Pb3Zr2SnO9 in P4mm was studied in PBEsol (remark: doubtful), where its theoretical density equals 8.333 g/cm^3 and its lattice parameter c equals 12.53 Å.
Within PBEsol, Au3PS4 in Pmn21 is found to have an enthalpy of formation of 0.00 eV per atom.
CoTaS4 in P-6m2 (pressurized to 0.5 GPa) was studied in LDA, where its average DOS within approximately ±0.2 eV of the Fermi level equals 0.727 states/eV per atom.
KGaO2 in P4/mmm was studied in rev-vdW-DF2, where its enthalpy of formation equals -1.49 eV per atom.
Ba2InSbSe5 in Cmc21 ((001)-plane biaxial strain: +3%) was studied in LDA, where its unit cell dimension a equals 4.385 Å, its cell length b equals 19.32 Å, its lattice parameter c equals 12.47 Å, its theoretical density equals 5.696 g/cm^3, its mean nearest-neighbor separation equals 2.779 Å and its minimum distance from Ba to its nearest neighbors equals 3.266 Å. Measurements on Ba2InSbSe5 (Cmc21) find a = 4.305, b = 18.968, c = 13.034 Å (153 K, X-ray diffraction, on the paper's own axes). Measurements on unstrained Ba2InSbSe5 (orthorhombic) find a density of 5.65 g/cm³ (153 K, calculated from X-ray cell).
Nb2W2Se5Te3 in Pm was studied in r2SCAN+D3(BJ), where its enthalpy of formation equals -0.59 eV per atom.
Within Tersoff (force field), ordered Ge0.8Si0.2 in Imma ((001)-plane biaxial strain: +3%) is found to have a V/N of 22.9 Å³ per atom.
Within PBE, PtNi6CuAl8 in Pmmm (remark: doubtful: it includes the strain energy of another functional's geometry) is found to have an enthalpy of formation of -0.62 eV per atom.